Sc6TeSe2 (P21/c)
functional: r2SCAN
theoretical band gap: 0.00 eV

CsCuZrSe3 (Cmcm)
functional: HSE06
theoretical band gap: 1.03 eV

MgHgCd2Te4 (I-42m)
functional: HSE06
theoretical band gap: 1.60 eV

Mg2CdS3 (Cc)
functional: G0W0 with spin-orbit coupling
theoretical band gap: 4.30 eV

Ba2YInSe5 (Cmc2_1)
functional: HSE06
theoretical band gap: 2.11 eV
measured: band gap = 2.31 eV (powder, diffuse reflectance)

trigonal zirconium molybdate (P-31c)
functional: an optimally tuned hybrid with spin-orbit coupling
theoretical band gap: 5.13 eV

K4GaAl2Si3O12Br (Cc)
functional: HSE06
theoretical band gap: 5.78 eV

ZrSi2O6 (C2/c)
functional: DD-r2SCANH with spin-orbit coupling
theoretical band gap: 8.80 eV